Computed values

In experiments on ZnTe (F-43m), the band gap is 2.26 eV. With HSE, we obtain for zinc telluride (ZnTe) a calculated band gap of 2.25 eV. With r²SCAN+SOC, we obtain for ordered In₁.₅Al₀.₅Se₃ (R3) (+1.5% biaxial strain in the (0001) plane) a V/N of 24.9 Å³ per atom. Calculations on ordered CaS₀.₅Te₀.₅ (P4/mmm) with vdW-DF-C09 (remark: without LO-TO splitting) yield a highest phonon wavenumber at q = 0 (without LO–TO splitting) of 253 cm^-1. Calculations on Cu₂CdVS₂Se₂ (Fmm2) with HISS yield a V/N of 21.4 Å³ per atom.